{"compound": "chalcopyrite AgInTe2", "system": "+1.5% [110] uniaxial strain", "method": "GGA-PBEsol", "volume [Å³/atom]": 33.1, "measured": "unstrained AgInTe2 (I-42d): volume 33.02 Å³/atom (diffraction)"}
{"compound": "SrPdCuGe2", "space_group": "I-4m2, No. 119", "system": "at 12 gigapascals", "method": "GGA-PBEsol", "volume [Å³/atom]": 16.9}
{"compound": "CoPtNiSi3", "space_group": "R3m, No. 160", "method": "GGA-PBEsol", "volume [Å³/atom]": 13.4}
{"compound": "MgHgZn3S3Te2", "space_group": "Cm, No. 8", "method": "r²SCAN+rVV10", "volume [Å³/atom]": 24.4}
{"compound": "TiPtZn", "space_group": "Cmcm, No. 63", "method": "GGA-PBEsol", "volume [Å³/atom]": 15.1}
{"compound": "BaSe2S", "space_group": "Cc", "method": "r²SCAN", "remark": "doubtful: it relaxed to a cell whose proportions differ from the given one's by over 8%", "volume [Å³/atom]": 33.9}
{"compound": "InGaPSb", "space_group": "R3m", "system": "+2.4% uniaxial strain along [0001]", "method": "PET-OMat-S (machine-learned potential)", "volume [Å³/atom]": 28.6}
{"compound": "PF3", "space_group": "Ama2", "method": "HSE06+D3", "volume [Å³/atom]": 18.3}
{"compound": "LaPdSi", "space_group": "P-6m2, No. 187", "system": "-1.2% [1-100] uniaxial strain", "method": "PET-MAD-S 1.6 (machine-learned potential)", "volume [Å³/atom]": 22.2}
{"compound": "MgCd3Zn2Se6", "space_group": "P3m1, No. 156", "method": "HSE", "volume [Å³/atom]": 26.6}
{"compound": "SrCaAg2Au2Si4", "space_group": "C222, No. 21", "method": "MACE-MPA-0 (machine-learned potential)", "volume [Å³/atom]": 19.9}
{"compound": "Mg4ZnSe5", "space_group": "R3m", "system": "+3% uniaxial strain along [1-100]", "method": "SevenNet-l3i5 (machine-learned potential)", "volume [Å³/atom]": 26.6}
{"compound": "Au5Li", "space_group": "P4/mmm", "method": "SOGGA", "volume [Å³/atom]": 15.9}
{"compound": "RaPdF6", "space_group": "R-3m", "method": "GGA-PBEsol", "volume [Å³/atom]": 15.1}
{"compound": "CaAgRhH6", "space_group": "F-43m, No. 216", "method": "PET-OMAD-S (machine-learned potential)", "volume [Å³/atom]": 9.1}
{"compound": "Si5C", "space_group": "Imm2, No. 44", "system": "at 6 gigapascals", "method": "MS-B86bl", "volume [Å³/atom]": 15.7}